DFT results

[rSCAN] SrZn2In in F-43m (remark: doubtful): mean magnitude of the group velocity on the Fermi surface = 10.37 10⁵ m/s
[PBEsol+SOC] HfTaPd10 in C2/m: density of states N(E) averaged over approximately EF ± 0.4 eV = 0.536 states/eV per atom
[PET-OMAD-S (machine-learned potential)] SnSiGe₂ in Pm, no. 6, +1% uniaxial strain along [010]: energy relative to the unstrained structure = 0.657 meV atom⁻¹, uniaxial stress σ (positive in tension) = 0.829 GPa
[DFT-PBEsol] lithium zinc scandium selenide LiZn₂ScSe₄ in I4̄2m, no. 121, on the lattice of LiZn2GaSe4 (remark: without LO-TO splitting): highest phonon wavenumber at q = 0 (without LO–TO splitting) = 400 1/cm
[N12] Sn₃S₄Te₂ in P3̄m1, no. 164 (remark: doubtful: it includes the strain energy of another functional's geometry): formation energy per atom = -0.2 eV per atom
[DFT-r2SCAN] barium silver telluride BaAg₂Te₂ in I4/mmm, no. 139: C33 = 74.89 GPa, C44 = 9.96 GPa, Poisson's ratio (Voigt–Reuss–Hill average) = 0.344, polycrystalline longitudinal sound velocity = 3.024 km s⁻¹, vt (polycrystal) = 1.475 km s⁻¹, θD from the mean sound velocity = 159.7 K
[PET-OMat-S (machine-learned potential)] Y-Sc-Zn compound YScZn₄ in C2/m, no. 12 (remark: without LO-TO splitting): highest phonon wavenumber at q = 0 (without LO–TO splitting) = 207 1/cm
[PET-OMAD-S (machine-learned potential)] Ir-Cu compound IrCu in P4/nmm, no. 129: Hill-averaged shear modulus GH = 128.3 GPa, Young's modulus E in the Hill approximation = 326.6 GPa, C11 = 474.9 GPa, C12 = 128.8 GPa, C13 = 175.6 GPa, C33 = 287.4 GPa
[DFT-r2SCAN] ilmenite MnIrO₃ (remark: not the ground state): crystallographic density Dx = 9.079 g/cm3, nearest-neighbor distance averaged over all atoms = 2.017 Å, a-axis length = 5.209 Å, c-axis lattice parameter = 13.78 Å, avg. NN distance at the Ir site (6 neighbors) = 2.038 Å
[DFT (LDA)] Ti-Ru-Ga compound Ti₃Ru₂Ga in P4/mmm, no. 123: volume per atom = 14 A^3/atom
[DFT-HSE06] AlPN₂ in P4̄m2, no. 115: calculated band gap = 0.0 eV
[HSEsol] PbGeP₂ in I4̄2d, no. 122: volume per atom = 23 A^3/atom
[MACE-MPA-0 (machine-learned potential)] InGaNAs in R3m, no. 160, -3% biaxial strain in the (0001) plane, other dimensions held (remark: without LO-TO splitting): highest phonon wavenumber at q = 0 (without LO–TO splitting) = 486 1/cm
[DFT-HSE06] VRu2Si in Fm-3m (remark: not the ground state; without LO-TO splitting): highest phonon wavenumber at q = 0 (without LO–TO splitting) = 297 1/cm
[DFT-r2SCAN] TaP (tantalum phosphide) in I4₁md, no. 109, -0.8% biaxial strain in the (001) plane: a-axis length = 3.295 Å, c-axis lattice parameter = 11.50 Å, crystallographic density Dx = 11.27 g/cm3, nearest-neighbor distance averaged over all atoms = 2.522 Å, minimum first-shell coordination distance d_min of P = 2.522 Å, maximum first-shell P–neighbour separation r_max = 2.522 Å [measured: unstrained TaP (I41md): a = 3.318, c = 11.339 Å (295 K, powder X-ray diffraction); unstrained TaP (tetragonal, I41md): density = 11.15 g/cm³]
[SG4] InAlPSb in P4̄m2, no. 115: volume per atom = 27 A^3/atom